[MACE-MPA-0 (machine-learned potential)] Fe3 In1 in #194: stiffness matrix element C44 = 35.70 GPa, Poisson's ratio (Hill) = 0.341, longitudinal wave velocity of the polycrystalline aggregate = 4.402 km/s, polycrystalline transverse sound velocity = 2.164 km/s, Debye temperature ΘD from the average sound velocity = 298.3 K
[MACE-MPA-0 (machine-learned potential)] La4 O2 Sn3 Sr2 in #139: stiffness matrix element C44 = 24.10 GPa, Poisson's ratio (Hill) = 0.289, longitudinal wave velocity of the polycrystalline aggregate = 3.754 km/s, polycrystalline transverse sound velocity = 2.045 km/s, Debye temperature ΘD from the average sound velocity = 218.8 K
[PET-OMAD-S (machine-learned potential)] As2 Au1 Cs5 in #166: stiffness matrix element C44 = 3.99 GPa, Poisson's ratio (Hill) = 0.327, longitudinal wave velocity of the polycrystalline aggregate = 2.144 km/s, polycrystalline transverse sound velocity = 1.086 km/s, Debye temperature ΘD from the average sound velocity = 107.9 K
[DFT (r2SCAN)] Al1 As1 In1 Sb1 in #156: stiffness matrix element C44 = 23.73 GPa, Poisson's ratio (Hill) = 0.276, longitudinal wave velocity of the polycrystalline aggregate = 4.452 km/s, polycrystalline transverse sound velocity = 2.477 km/s, Debye temperature ΘD from the average sound velocity = 267.5 K
[PET-OMat-S (machine-learned potential)] Al1 N6 Nb1 W4 in #156: stiffness matrix element C44 = 50.94 GPa, Poisson's ratio (Hill) = 0.380
[PET-OMAD-S (machine-learned potential)] Mo1 Pd5 in #189: stiffness matrix element C44 = 56.91 GPa, Poisson's ratio (Hill) = 0.354, longitudinal wave velocity of the polycrystalline aggregate = 5.166 km/s, polycrystalline transverse sound velocity = 2.453 km/s, Debye temperature ΘD from the average sound velocity = 336.8 K
[MACE-MPA-0+D3(BJ) (machine-learned potential)] Br1 Sb1 Te1 in #156: stiffness matrix element C44 = 10.05 GPa, Poisson's ratio (Hill) = 0.287
[EAM (force field)] Mo3 Ta4 in #166: stiffness matrix element C44 = 79.92 GPa, Poisson's ratio (Hill) = 0.321, longitudinal wave velocity of the polycrystalline aggregate = 4.825 km/s, polycrystalline transverse sound velocity = 2.475 km/s, Debye temperature ΘD from the average sound velocity = 321.5 K
[MACE-MPA-0 (machine-learned potential)] LaAg2Sn in P63/mmc: stiffness matrix element C44 = 30.29 GPa, Poisson's ratio (Hill) = 0.340, longitudinal wave velocity of the polycrystalline aggregate = 3.576 km/s, polycrystalline transverse sound velocity = 1.760 km/s, Debye temperature ΘD from the average sound velocity = 203.2 K
[hybrid DFT (HSE06)] K1 Te4 Y1 in #125: stiffness matrix element C44 = 10.20 GPa, Poisson's ratio (Hill) = 0.246, longitudinal wave velocity of the polycrystalline aggregate = 3.146 km/s, polycrystalline transverse sound velocity = 1.826 km/s, Debye temperature ΘD from the average sound velocity = 185.6 K
[DFT-LDA] chalcopyrite silver indium ditelluride: stiffness matrix element C44 = 20.99 GPa, Poisson's ratio (Hill) = 0.369, longitudinal wave velocity of the polycrystalline aggregate = 3.427 km/s, polycrystalline transverse sound velocity = 1.559 km/s, Debye temperature ΘD from the average sound velocity = 164.7 K; vs experiment: longitudinal speed of sound = 3.159 km/s (diamond-like, ceramic, ultrasonic resonance interference), transverse speed of sound = 1.516 km/s (diamond-like, ceramic, ultrasonic resonance interference), Debye temperature = 155.9 K (extrapolated to 0 K)
[PET-OMAD-S (machine-learned potential)] S1 Sn1 Y2 in #141: stiffness matrix element C44 = 13.72 GPa, maximum zone-centre vibrational frequency of the computational cell = 278.5 cm⁻¹, Poisson's ratio (Hill) = 0.296, longitudinal wave velocity of the polycrystalline aggregate = 4.515 km/s, polycrystalline transverse sound velocity = 2.432 km/s, Debye temperature ΘD from the average sound velocity = 276.8 K
[PET-OMat-S (machine-learned potential)] Ti2ZnAl in P4/mmm: stiffness matrix element C44 = 98.73 GPa, Poisson's ratio (Hill) = 0.287, longitudinal wave velocity of the polycrystalline aggregate = 5.967 km/s, polycrystalline transverse sound velocity = 3.262 km/s, Debye temperature ΘD from the average sound velocity = 431.2 K
[PET-OMat-S (machine-learned potential)] Zr4TiC5 in I4/mmm: stiffness matrix element C44 = 146.5 GPa, Poisson's ratio (Hill) = 0.208, longitudinal wave velocity of the polycrystalline aggregate = 8.250 km/s, polycrystalline transverse sound velocity = 5.009 km/s, Debye temperature ΘD from the average sound velocity = 709.0 K
[PET-OMAD-S (machine-learned potential)] Ga2 Ir1 La1 Pd1 in #129 (remark: doubtful: it relaxed to a cell whose proportions differ from the given one's by over 8%): stiffness matrix element C44 = 27.97 GPa, Poisson's ratio (Hill) = 0.462, longitudinal wave velocity of the polycrystalline aggregate = 3.540 km/s, polycrystalline transverse sound velocity = 0.941 km/s, Debye temperature ΘD from the average sound velocity = 120.2 K
[HSE03] Rh2NiInB in P4/mmm: stiffness matrix element C44 = 70.22 GPa, Poisson's ratio (Hill) = 0.302, longitudinal wave velocity of the polycrystalline aggregate = 5.771 km/s, polycrystalline transverse sound velocity = 3.074 km/s, Debye temperature ΘD from the average sound velocity = 434.5 K
[PET-OMAD-S (machine-learned potential)] Ge1 Na1 P1 in #186: stiffness matrix element C44 = 18.59 GPa, Poisson's ratio (Hill) = 0.237, longitudinal wave velocity of the polycrystalline aggregate = 4.835 km/s, polycrystalline transverse sound velocity = 2.838 km/s, Debye temperature ΘD from the average sound velocity = 337.6 K
[DFT (PBEsol)] PuS (plutonium monosulphide) in #225: stiffness matrix element C44 = 26.78 GPa, highest spin moment of any atom = 4.798 Bohr magnetons, Poisson's ratio (Hill) = 0.259, longitudinal wave velocity of the polycrystalline aggregate = 3.777 km/s, polycrystalline transverse sound velocity = 2.154 km/s, Debye temperature ΘD from the average sound velocity = 259.0 K
[PET-OMat-S (machine-learned potential)] Co3 Fe2 Pd1 in #156: stiffness matrix element C44 = 45.97 GPa, Poisson's ratio (Hill) = 0.273
[PET-OMat-S (machine-learned potential)] Co3 Sn4 in #166: stiffness matrix element C44 = 61.91 GPa, Poisson's ratio (Hill) = 0.332, longitudinal wave velocity of the polycrystalline aggregate = 4.145 km/s, polycrystalline transverse sound velocity = 2.079 km/s, Debye temperature ΘD from the average sound velocity = 262.4 K
[DFT (PBEsol)] Zr4CuGa in P4/mcc: stiffness matrix element C44 = 30.06 GPa, maximum zone-centre vibrational frequency of the computational cell = 257.5 cm⁻¹, Poisson's ratio (Hill) = 0.398, longitudinal wave velocity of the polycrystalline aggregate = 4.542 km/s, polycrystalline transverse sound velocity = 1.871 km/s, Debye temperature ΘD from the average sound velocity = 236.1 K
[DFT (PBEsol)] Al5 Co2 Cu1 Ru2 in #123: stiffness matrix element C44 = 122.0 GPa, Poisson's ratio (Hill) = 0.256, longitudinal wave velocity of the polycrystalline aggregate = 6.881 km/s, polycrystalline transverse sound velocity = 3.939 km/s, Debye temperature ΘD from the average sound velocity = 562.6 K
[DFT (PBEsol)] Ag1 Al1 Ga1 Li1 S4 in #82: stiffness matrix element C44 = 30.89 GPa, maximum zone-centre vibrational frequency of the computational cell = 432.2 cm⁻¹, formation energy referenced to the I-4 phases of LiAgAl2S4 and LiAgGa2S4 = 2.586 meV/atom, Poisson's ratio (Hill) = 0.332, longitudinal wave velocity of the polycrystalline aggregate = 5.012 km/s, polycrystalline transverse sound velocity = 2.512 km/s
[MACE-MPA-0 (machine-learned potential)] Sc4Ir2Si in R-3m: stiffness matrix element C44 = 49.58 GPa, Poisson's ratio (Hill) = 0.369, longitudinal wave velocity of the polycrystalline aggregate = 4.432 km/s, polycrystalline transverse sound velocity = 2.022 km/s, Debye temperature ΘD from the average sound velocity = 255.0 K